HLE17 run on InO4Ta (#65), -1% uniaxial strain parallel to [100] finished: calculated smallest direct gap = 2.715 eV
DD-RSH-CAM run on BaCdOS (#186) finished: calculated smallest direct gap = 3.676 eV
vdW-DF3-opt1 run on GePb3SSe3 (#8), same cell size and shape as Pb3SnSSe3 finished: calculated smallest direct gap = 0.671 eV
DD-r2SCANH run on BN (#216) finished: calculated smallest direct gap = 11.45 eV [experiment: BN (hexagonal (h-BN), P63/mmc): smallest direct gap = 6.45 eV (film, doped, 300 K, photocurrent excitation spectroscopy)]
HISS run on OSY (#64), same cell size and shape as LaSO finished: calculated smallest direct gap = 3.260 eV
DFT-LDA run on Al3BP4 (#25) finished: calculated smallest direct gap = 0.813 eV
HSE run on ordered In0.8Al0.2N (#44), +2.4% [010] uniaxial strain, lateral dimensions fixed finished: calculated smallest direct gap = 0.949 eV, energy relative to the unstrained cell = 7.045 meV/atom, uniaxial stress, positive in tension = 6.458 GPa
WC run on elpasolite Cs2NaLuBr6 (Fm-3m) finished: calculated smallest direct gap = 4.278 eV